Simulation summary

Crystal, Symmetry, Case, observed, Method, Remark, Result
orthorhombic Pb2FeTaO6 (lead iron tantalate), "Pmm2, orthorhombic", +1% axial strain in the [001] direction, "unstrained Pb2FeTaO6 (alloy, R3m): ordered moment 3.08 μB (for Fe, 10 K, neutron powder diffraction)", mBEEF, not the ground state, maximum spin magnetic moment on a single atom 4.132 μ_B
rhombohedral CaGdPTe, "R3m, rhombohedral", -, -, AM05+U, -, maximum spin magnetic moment on a single atom 6.901 μ_B
rhombohedral ReF6 (rhenium hexafluoride), "R-3, rhombohedral", -, -, PBEsol+SOC, -, maximum spin magnetic moment on a single atom 0.498 μ_B; max. abs. orbital moment on a single atom 0.186 μ_B
Fe3N8, R-3m, spins parallel, -, HSE06, -, maximum spin magnetic moment on a single atom 1.037 μ_B
tetragonal Hf3ZrCu4, "P4/mmm, tetragonal", -, -, HLE17, doubtful, maximum spin magnetic moment on a single atom 0.600 μ_B
monoclinic CoB2O4 (cobalt metaborate), "C2/c, monoclinic", parallel spins, -, HSE06, -, maximum spin magnetic moment on a single atom 2.720 μ_B
rhombohedral Cd6MnTe7, "R3m, rhombohedral", -, -, PBEsol, -, maximum spin magnetic moment on a single atom 4.266 μ_B
W2VSnS8, Imm2, -0.75% biaxial strain in the (010) plane, -, HSE12s, -, maximum spin magnetic moment on a single atom 1.643 μ_B
trigonal VSn3Se8, "P-3m1, trigonal", -, -, HSE06+D3(BJ), -, maximum spin magnetic moment on a single atom 1.853 μ_B
HNiOF, R3m, spins up-up-down-down, -, MGGAC, -, maximum spin magnetic moment on a single atom 1.738 μ_B
tetragonal FePd2Cu, "I4/mmm, tetragonal", udud magnetic order, -, LDA, -, maximum spin magnetic moment on a single atom 2.973 μ_B; energy relative to the FM-initialized state 145.7 meV per Fe atom
Y2Mo2O7 pyrochlore, -, "+1.6% strain along [001], no Poisson relaxation", -, HSE06, -, maximum spin magnetic moment on a single atom 1.806 μ_B
Fe6PtPdNi2, P4mm, -3% biaxial strain in the (001) plane, -, HISS, -, maximum spin magnetic moment on a single atom 3.346 μ_B
rhombohedral MnPt7, "R-3m, rhombohedral", -, -, OFR2, -, maximum spin magnetic moment on a single atom 4.001 μ_B
Cs2MnF5, P4/mmm, "+1.5% biaxial strain in the (001) plane, other dimensions held", -, HSE06, not the ground state, maximum spin magnetic moment on a single atom 3.771 μ_B
tetragonal Sr2YRuO6 (strontium yttrium ruthenate), "P4/mmm, tetragonal", -, "Sr2YRuO6 (P21/c): ordered moment 1.85 μB (powder, for Ru, 4.2 K, neutron diffraction)", PBEsol, -, maximum spin magnetic moment on a single atom 1.611 μ_B
cubic Fe7Al, "Fm-3m, cubic", -, -, PBEsol+SOC, doubtful: the result may owe much to the strain of another method's geometry, maximum spin magnetic moment on a single atom 2.183 μ_B
monoclinic NpSi2 (neptunium disilicide), "C2/c, monoclinic", "+4.5% biaxial strain in (001), no Poisson relaxation", -, HSE06, doubtful: the result may have an error that comes from the set-up or the analysis, maximum spin magnetic moment on a single atom 3.705 μ_B
rhombohedral KCrSe2, "R-3m, rhombohedral", -, -, PBEsol, -, "maximum spin magnetic moment on a single atom 2.989 μ_B; MAE (positive for easy axis) 0.012 meV per atom; volumetric magnetocrystalline anisotropy K_mc (positive for easy axis, negative for easy plane) 0.082 MJ/m³; orbital magnetic moment of the most magnetic element 0.003 μ_B"
orthorhombic Na3NpO4, "Fmmm, orthorhombic", -, -, r2SCAN, -, maximum spin magnetic moment on a single atom 1.755 μ_B
Sr4TiCoO8, Cmmm, at 4 GPa, -, r2SCAN, -, maximum spin magnetic moment on a single atom 0.849 μ_B
PbFCl-type gadolinium oxychloride, -, -1.5% axial strain in the [001] direction, -, HSE06, -, maximum spin magnetic moment on a single atom 6.847 μ_B
monoclinic NiWO4 (nickel(II) tungstate), "P2/c, monoclinic", +1.5% axial strain in the [010] direction, "unstrained NiWO4 (P2/c): ordered moment 2.25 μB (single crystal, for Ni, single-crystal neutron diffraction)", HSE06, -, maximum spin magnetic moment on a single atom 1.743 μ_B; strain-induced change in total energy 1.290 meV per atom; uniaxial stress (tension positive) 2.695 GPa
tetragonal MgPt2Ni, "P4/mmm, tetragonal", antiferromagnetic order between adjacent (100) planes, -, PBEsol, doubtful, maximum spin magnetic moment on a single atom 0.494 μ_B
KWOsO6, P312, -, -, HSE06, -, maximum spin magnetic moment on a single atom 2.221 μ_B; 50th-percentile optical transition energy 7.693 eV
rhombohedral Mn2InTaO6, "R3, rhombohedral", -, -, PBEsol+SOC, -, maximum spin magnetic moment on a single atom 4.357 μ_B; max. abs. orbital moment on a single atom 0.007 μ_B
tetragonal EuHCl (europium hydride chloride), "P4/nmm, tetragonal", +1% axial strain in the [110] direction, -, PBE0, -, maximum spin magnetic moment on a single atom 6.817 μ_B
tetragonal LaCrCl2F4, "I4/mmm, tetragonal", under biaxial strain of +2% in the (001) plane, -, PBEsol+SOC, -, maximum spin magnetic moment on a single atom 2.791 μ_B; max. abs. orbital moment on a single atom 0.046 μ_B
trigonal Rb2LiCrI6, "P-3m1, trigonal", "-2.25% biaxial strain in (0001), no Poisson relaxation", -, MS0, -, maximum spin magnetic moment on a single atom 2.997 μ_B
tetragonal SrVO2H, "P4/mmm, tetragonal", -, ordered moment 1.56 μB (for V), r2SCAN, -, maximum spin magnetic moment on a single atom 1.670 μ_B
tetragonal EuOBr (europium oxybromide), "P4/nmm, tetragonal", "+2.4% strain along [001], no Poisson relaxation", -, HSE06+D3(BJ), -, maximum spin magnetic moment on a single atom 5.913 μ_B
2H-cuprous chromite, -, parallel spins, "CuCrO2 (R-3m): ordered moment 2.8 μB (for Cr, give or take 0.2, the largest moment of an elliptical helix, at 5 K, by neutron diffraction, on a single crystal)", HLE17, -, maximum spin magnetic moment on a single atom 3.040 μ_B